Simulation summary

TiV2NbO8 (Cmmm), +2.4% biaxial strain in the (100) plane by PBEsol → magnetic moment 0.25 μB per atom
Eu2AgCuAs2 (P-6m2), on the lattice of Eu2AgCuP2 by PBE → magnetic moment 2.34 μB per atom
Ti2TaVS8 (Cmm2) by r²SCAN → magnetic moment 0.15 μB per atom
HfFe2 (Fd-3m) by r²SCAN → magnetic moment 1.17 μB per atom; vs experimental value: saturation moment per atom = 0.973 μB (MgCu2 type)
FeNi5 (P-3m1), +2.4% uniaxial strain along [0001], other dimensions held by PBE → magnetic moment 0.96 μB per atom
B2 CoFe (Pm-3m) by RPBE → magnetic moment 2.28 μB per atom; vs experimental value: saturation moment per atom = 2.42 μB (magnetization)
FeSe (P6_3/mmc) by LDA → magnetic moment 0.92 μB per atom
CoZn (P-6m2), +2.25% biaxial strain in the (0001) plane, other dimensions held by WC → magnetic moment 0.64 μB per atom